- MnBi2S4, sheet: hybrid DFT (HSE06) ionization energy 6.20 eV
- AlB$_2$N$_2$P (Cm), uniaxial [001] strain of -0.5%: DFT (LDA) volume 11.9 Å³/atom
- Al$_2$GaInSe$_6$ (R3), uniaxial [11$\bar{2}$0] strain of -1%: PET-MAD-S 1.6 (machine-learned potential) energy relative to the unstrained cell 0.636 meV/atom, uniaxial stress, positive in tension -0.927 GPa
- Ga$_5$InN$_6$ (Cm): HSE06@PBE calculated smallest direct gap 2.482 eV
- Fe$_4$LaSb$_{12}$ (Im$\bar{3}$): DFT-PBEsol calculated band gap 0.00 eV; vs expt.: band gap 0 eV (a metal, no gap)
- ScBN$_2$ (P3m1): PET-MAD-S 1.6 (machine-learned potential) volume 10.3 Å³/atom
- Mo$_2$SSe$_2$Te (Pm): PET-OMat-S+D3(BJ) (machine-learned potential) volume 20.3 Å³/atom
- GeSi$_3$ (R3m), under biaxial strain of -3% in the (0001) plane: PET-OMat-S (machine-learned potential) volume 20.1 Å³/atom
- MoWS$_3$Se (P3m1): DFT (LDA) volume 17.7 Å³/atom
- KBiHf2O6 (Amm2): DFT-PBEsol volume 13.9 Å³/atom
- ZrHf$_2$CN (R3m), under biaxial strain of -1% in the (0001) plane: DFT (r2SCAN) lattice constant a 3.241 Å, lattice constant c 23.90 Å, density 10.87 g/cm³, mean distance to the nearest neighbour 2.228 Å, shortest distance from C to its first shell of neighbours 2.209 Å, longest distance from C to its first shell of neighbours 2.363 Å
- GaIn$_3$Sb$_2$P$_2$ (Cmm2), at p = 3 GPa: PET-OMAD-S (machine-learned potential) (remark: without LO-TO splitting) highest zone-center phonon frequency 318 cm-1
- BiTeCl (P63mc), +1% biaxial strain in the (0001) plane: DFT (LDA) calculated band gap 0.88 eV; vs expt.: unstrained BiTeCl (polar hexagonal layered, P63mc): band gap 0.7 eV (optical spectroscopy)
- MnCuO$_2$ (P4/mmm): DFT-PBE volume 10.5 Å³/atom; vs expt.: MnCuO2 (C2/m): volume 11.38 Å³/atom (diffraction)
- Al$_2$PSb (R3m), biaxially strained by +1% in the (0001) plane, cell otherwise fixed: GW (G0W0 from PBE) calculated band gap 1.07 eV
- AgPtW$_6$ (Pm$\bar{3}$): EAM (force field) (remark: without LO-TO splitting) highest zone-center phonon frequency 278 cm-1
- SnSTe (F-43m): DFT-PBE density of states within about 0.4 eV of the Fermi level 0.336 states/eV per atom
- AlIn$_2$P$_3$ (P3m1): PET-OMAD-S (machine-learned potential) volume 23.7 Å³/atom
- rutile NbO$_2$ (P4$_2$/mnm): revPBE (remark: doubtful: it includes the strain energy of another functional's geometry) formation energy -2.36 eV/atom; vs expt.: formation enthalpy -797 kJ/mol, or -2.75 eV/atom (rutile type)
- ZrTi$_2$Ba$_3$O$_9$ (Cmmm): DFT (r2SCAN) calculated band gap 2.48 eV
- Ga$_5$InP$_6$ (Cm): revPBE (remark: doubtful: it includes the strain energy of another functional's geometry) formation energy -0.35 eV/atom
- In$_4$P$_2$AsSb (P$\bar{4}$2m): DFT-PBE (remark: without LO-TO splitting) highest zone-center phonon frequency 278 cm-1
- CsCl-type LiAu (Pm-3m), +3% biaxial strain in the (111) plane, other dimensions held: PW91 density of states within about 0.2 eV of the Fermi level 0.226 states/eV per atom, mean Fermi velocity 11.11 10⁵ m/s, energy relative to the unstrained cell 10.70 meV/atom, mean in-plane stress, positive in tension 3.492 GPa
- half-Heusler CuCdSb: HSEsol calculated band gap 0.00 eV
- AlScIn$_2$N$_4$ (R3m), biaxially strained by +1% in the (0001) plane, cell otherwise fixed: DFT-PBEsol energy relative to the unstrained cell 3.261 meV/atom, mean in-plane stress, positive in tension 4.872 GPa
- Ga$_2$In$_2$PAs$_2$Sb (Pmm2): DFT-PBE calculated band gap 0.00 eV
- SnZrCa$_2$O$_6$ (P4/mmm): DFT (LDA) (remark: without LO-TO splitting) highest zone-center phonon frequency 873 cm-1
- AlGa$_2$Sb$_3$ (P3m1), P3m1 atomic arrangement with 33% mixed pairs: r2SCANh calculated band gap 0.75 eV
- cubic CsPbBr3 (Pm-3m): DFT (r2SCAN) hole mass (harmonic mean over directions) 0.175 m_e; vs expt.: CsPbBr3 (Pnma): hole mass 0.24 m_e (single crystal, angle-resolved photoelectron spectroscopy)
- Al$_2$NP (P3m1), under biaxial strain of +1% in the (0001) plane: AM05 (remark: without LO-TO splitting) highest zone-center phonon frequency 646 cm-1
- K2Be2AsSb (P-6m2): DFT-PBEsol elastic Debye temperature 324.9 K
- AgIn2 (P6/mmm): WC (remark: doubtful) density of states within about 0.2 eV of the Fermi level 0.427 states/eV per atom